Calculated properties

We ran HSEsol on ZnTe (space group F-43m) and found that its computed bandgap energy is 2.11 eV. In experiments on ZnTe (F-43m), the band gap is 2.26 eV.
When titanium orthosilicate (space group I-4m2) is calculated with HSE06, the computed bandgap energy is 3.62 eV.
We ran HSEsol on TiSi₃C₄ (space group P-4m2) (+2% biaxial strain in the (001) plane) and found that its computed bandgap energy is 1.85 eV.
When HfNbTiN₃ (space group I4mm) (on the lattice of HfZrTiN3) is calculated with vdW-DF-cx, the computed bandgap energy is 0.00 eV.
When KH (space group Fm-3m) is calculated with HSE06@PBE, the computed bandgap energy is 4.51 eV.
We ran PBE+D3(BJ) on wurtzite cadmium(II) selenide (space group P6₃mc) and found that its computed bandgap energy is 0.63 eV. In the lab, it shows a band gap of 1.7 eV (hexagonal).
When dolomite CaMgC₂O₆ (space group R-3) (-3% biaxial strain in the (0001) plane) is calculated with HSE06@PBE, the computed bandgap energy is 7.22 eV.
We ran HSE06@PBE on CaAl2Si2-type BaCd₂As₂ and found that its computed bandgap energy is 0.93 eV. In the lab, it shows a band gap of 0.73 eV (powder, photoluminescence).
We ran HSE06@PBE on caesium auride (space group Pm-3m) (+2.4% biaxial strain in the (110) plane) and found that its computed bandgap energy is 1.02 eV. Measurements on unstrained CsAu (Pm-3m) find an optical gap of 2.6 eV (optical absorption).
When c-boron monoarsenide is calculated with LDA, the computed bandgap energy is 1.10 eV. In the lab, it shows a band gap of 1.8 eV (approximate value).
When rock salt potassium fluoride (+2% biaxial strain in the (001) plane) is calculated with PBEsol+D3, the computed bandgap energy is 6.06 eV. When unstrained KF (Fm-3m) is measured, the band gap is 10.9 eV.
We ran PBE on ordered In₀.₅Al₀.₅P (space group P3m1) and found that its computed bandgap energy is 1.45 eV. Experiment gives In0.5Al0.5P (alloy, F-43m) a smallest direct gap of 2.61 eV (film, 6e+17 carriers per cm³, p-type cladding layer in laser structure, photoreflectance).
We ran B3LYP on CdMg₂N₂ (space group P-3m1) and found that its computed bandgap energy is 1.94 eV.
We ran PBE+D4 on hexagonal indium(III) nitride and found that its computed bandgap energy is 0.00 eV. When it is measured, the band gap is 0.68 eV (300 K, direct).
When NbGa₂ (space group P6/mmm) is calculated with r2SCAN, the computed bandgap energy is 0.00 eV.
When wurtzite zinc(II) oxide (-2.25% biaxial strain in the (0001) plane, other dimensions held) is calculated with HSE06@PBE, the computed bandgap energy is 2.66 eV. In experiments on unstrained ZnO (wurtzite, P63mc), the band gap is 3.37 eV.
When zinc blende indium(III) phosphide (-2.4% uniaxial strain along [111]) is calculated with mBJ, the computed bandgap energy is 1.53 eV. Measurements on unstrained InP (F-43m) find a band gap of 1.35 eV (300 K).
We ran PBEsol on YScGaN₃ (space group P3m1) and found that its computed bandgap energy is 0.72 eV.
When ruthenium oxide (space group P4₂/mnm) (+2.25% uniaxial strain along [110]) is calculated with r2SCAN, the computed bandgap energy is 0.00 eV. In the lab, unstrained RuO2 (rutile, P42/mnm) shows a band gap of 0 eV (metallic, no gap).
When β-cristobalite silicon dioxide (space group I-42d) is calculated with HSE06@PBE, the computed bandgap energy is 7.69 eV. As measured, SiO2 (phase not stated) has a band gap of 9.0 eV (indirect).
When GaAlPSb (space group Pmm2) is calculated with HSE06 (remark: doubtful: the step to a band edge, which was taken from another method's bands, may not hold here), the computed bandgap energy is 1.02 eV.
We ran HSE06@PBE on ordered Cd₀.₂₅Zn₀.₇₅O (space group P-43m) (on the lattice of MgZn3O4) and found that its computed bandgap energy is 2.08 eV. In experiments on Cd0.25Zn0.75O (alloy, P63mc), the band gap is 2.46 eV (film, near-band-edge luminescence).
When CdPbS2 (space group P-4m2) is calculated with PBE0, the computed bandgap energy is 2.43 eV.
We ran LDA on HfPd₂Ga (space group Fm-3m) (on the lattice of HfPd2Al) and found that its computed bandgap energy is 0.00 eV.
When AlBN₂ (space group P3m1) (-2.25% uniaxial strain along [1-100]) is calculated with PBE, the computed bandgap energy is 4.05 eV.
When ordered LiI₀.₈₇₅Cl₀.₁₂₅ (space group Fm-3m) is calculated with PBE0@PBE, the computed bandgap energy is 5.39 eV.
When zinc blende boron monophosphide (space group F-43m) (at 3 GPa) is calculated with PBE, the computed bandgap energy is 1.23 eV. In experiments on BP (F-43m) at ambient pressure, the band gap is 2.0 eV (300 K).
When Sn₃PbTe₄ (space group Pm-3m) is calculated with HSE06, the computed bandgap energy is 0.17 eV.
We ran PBE on rock salt magnesium sulphide (space group Fm-3m) (+2% biaxial strain in the (001) plane, other dimensions held) and found that its computed bandgap energy is 2.64 eV.
When Au2S (space group Pn-3m) is calculated with PBEsol, the computed bandgap energy is 1.91 eV.
We ran LDA on B₂NP (space group Cm) (+0.75% uniaxial strain along [010]) and found that its computed bandgap energy is 0.00 eV.
When zinc blende gallium(III) arsenide (-1.2% uniaxial strain along [110]) is calculated with GW (G0W0@PBE), the computed bandgap energy is 1.32 eV. In experiments on unstrained GaAs (sphalerite, F-43m), the band gap is 1.43 eV (at Γ).